DFT results

ScGa₃Al₂N₆ (R3), neutral V_Al (site 1 of 2), 48-atom cell, from the pure elements by DFT (LDA) (remark: doubtful: it includes the strain energy of another functional's geometry) → energy of formation 9.70 eV
YbRu₂Si₂, (100)-cut slab, about 8 Å thick, with Fe for the outermost Ru by DFT-PBEsol → mean nearest-neighbour (NN) spacing 2.429 Å, vertical height h between the lowest and highest atoms 6.214 Å, nearest-neighbour separation between a substitutional atom and the host film 2.280 Å
Hg2ZnSe3 (P3m1), neutral Se vacancy (next to 3 Hg and 1 Zn), 24-atom cell, from the pure elements by DFT-HSE06 (remark: doubtful: it includes the strain energy of another functional's geometry) → energy of formation 2.16 eV
ordered PbS₀.₈Te₀.₂(001) slab (Immm), 10.6 Å film by DFT-HSE06 → calculated direct band gap 0.164 eV
MgY₂GeO₆ (R3̄), neutral Ge_Mg, 40-atom cell, from the pure elements by DFT-r2SCAN → energy of formation 5.99 eV
AuAl(100) slab (I4/mcm), 13.1 Å film by DFT-PBEsol → surface energy 0.69 J/m²
InGaBP₃ (Cm) by DFT (LDA) → calculated largest energy gap near the Fermi level 0.433 eV, calculated electronic gap between occupied and empty levels 0.433 eV
beta-ZrSi (Cmcm), (100) surface, 7.5 Å film by DFT-PBEsol → WF 4.04 eV
Ga2AlN3 (Pm), Mg substituting for Al (site 2 of 2), 1 in 8 by HSE12 (remark: doubtful: the moment doesn't fit the electron count, so bands are partly filled on this k-mesh) → calculated largest energy gap near the Fermi level 3.573 eV, calculated electronic gap between occupied and empty levels 0.000 eV, total spin magnetic moment of the cell 0.750 Bohr magnetons, highest spin magnetic moment among all atomic sites 0.195 Bohr magnetons; vs observed: Ga2AlN3 (alloy, P63mc): band gap 4.09 eV (film, photoluminescence peak)
CsRbMgMnF₆ (Pmmm) by DFT-r2SCAN (remark: doubtful) → hole eff. mass (directional harmonic avg.) 2.062 m_e
Ag₂TeSe₄ (Pbam), Ta_Te, 1 in 4 by mTASK → mean density of states in a window of roughly ±0.4 eV centred on EF 0.435 states/eV per atom
Pb3CdS4 (Imm2), (100) surface, 10.1 Å film by SG4 → electron affinity 3.99 eV
Rb₂NaP (P6₃/mmc), neutral V_Na, 32-atom cell by DFT-r2SCAN → mean outward displacement of first-shell atoms from the defect site 0.174 Å, max. displacement of host atoms 0.252 Å
ScZrIn (P63/mmc), Pb substituting for In, 1 in 12 by DFT-r2SCAN (remark: doubtful: the cells may differ in a second way, such as a distortion that only some of them made, so their differences needn't come from the stated change) → mean density of states in a window of roughly ±0.4 eV centred on EF 1.089 states/eV per atom
CsRbPtC₂(112̄0) slab (P3m1), 8.2 Å film by DFT-r2SCAN → electron affinity 1.40 eV
La₃B₂N₄ (Immm), F_N, 1 in 16 by DFT-r2SCAN → mean density of states in a window of roughly ±0.4 eV centred on EF 0.160 states/eV per atom
V2Mo2Al3 (R-3m), (0001) surface, 18.4 Å film by DFT-r2SCAN → surface energy 2.21 J/m²
Nb₂Ni(100) slab (I4/mcm), 12.3 Å film by DFT-PBEsol → mean density of states in a window of roughly ±0.2 eV centred on EF 1.170 states/eV per atom
TiVWMn (F4̄3m), Li_Mn, 1 in 8 by DFT-HSE06 (remark: doubtful: it includes the strain energy of another functional's geometry) → energy of substitution 0.47 eV
HfFe₂B₂ (I4/mmm), neutral V_B, 40-atom cell by PBEsol+DMFT → largest paramagnetic-state d-shell local moment at long times 1.297 Bohr magnetons, max. instantaneous d moment 2.099 Bohr magnetons
Sr₂ZrSnO₆ (P2₁/c), In_Sn, 1 in 4 by DFT-HSE06 → calculated largest energy gap near the Fermi level 5.229 eV, calculated electronic gap between occupied and empty levels 0.000 eV, total spin magnetic moment of the cell 1 Bohr magnetons, highest spin magnetic moment among all atomic sites 0.149 Bohr magnetons
ZrPd₃Ge₂ (Pmc2₁), Na_Zr, 1 in 4 by DFT-r2SCAN → unit-cell edge length a 3.688 Å, b 7.889 Å, length of lattice vector c 6.767 Å, doped-site bond distance d_avg, averaged over the 13 nearest neighbours 2.981 Å, relative variation of the volume per atom -0.400 %
ZrCr₂Al₄ (I4/mmm), neutral V_Zr, 28-atom cell by DFT-r2SCAN → mean outward displacement of first-shell atoms from the defect site -0.034 Å, max. displacement of host atoms 0.366 Å
chromium(II) bromide(001) slab (P4₂/mnm), 9.4 Å film by DFT-HSE06 (remark: doubtful: it includes the strain energy of another functional's geometry) → surface energy 0.56 J/m²
Ca₅Ag₂Cd (Fmmm) by v2-sregTM → mean density of states in a window of roughly ±0.4 eV centred on EF 0.715 states/eV per atom
Ir₄Al₂InSn₃ (Pm) by PET-OMat-S (machine-learned potential) → formation energy from the elements -0.36 eV per atom
V₄Cr (R3̄m) by r2SCAN+rVV10 → average volume per atom 12.7 Å^3/atom
TiMoSe4 (Cm) by rVV10 → calculated Eg 0.00 eV
LuInI6 (C2) by HSE06+D3 → mean interlayer distance 7.151 Å
CaMnCl4 (P2/m) by DFT (LDA) (remark: doubtful) → electron effective mass m* 1.92 m_e
Ba₂SbTe₅ (I4mm), As_Sb, 1 in 4 by PET-OMat-S (machine-learned potential) → energy of substitution 0.29 eV
AuCoS₂(112̄0) slab (R3̄m), 10.0 Å film by DFT-r2SCAN → electron affinity 5.32 eV